Simulation summary

* orthorhombic Pb3O4: r2SCAN+rVV10 volume 18 Å3/atom [measured: volume 18.12 Å³/atom (5 K, diffraction)]
* trigonal ScIr2B2 [P31]: r²SCAN volume 12 Å3/atom
* trigonal Pa2C2O [P-3m1]: r²SCAN volume 15 Å3/atom
* Mg3B4 [Immm]: r²SCAN volume 11 Å3/atom
* cubic PuPt4Ge12 [Im-3]: GGA-PBEsol volume 19 Å3/atom
* Li3PtH3 [P4/mmm]: r²SCAN volume 9 Å3/atom
* Sr2TlN [Cmcm]: r2SCAN+rVV10 volume 26 Å3/atom
* trigonal Li4H3F [P3m1]: r²SCAN volume 10 Å3/atom
* NiAs-type TiSe [P63/mmc]: r²SCAN volume 18 Å3/atom [measured: volume 17.06 Å³/atom (diffraction)]
* trigonal Pt2B [P-3m1]: GGA-PBE volume 13 Å3/atom
* V6OsPd [Pm-3]: r²SCAN volume 14 Å3/atom
* cubic Ta2WRe [Fm-3m]: r²SCAN volume 16 Å3/atom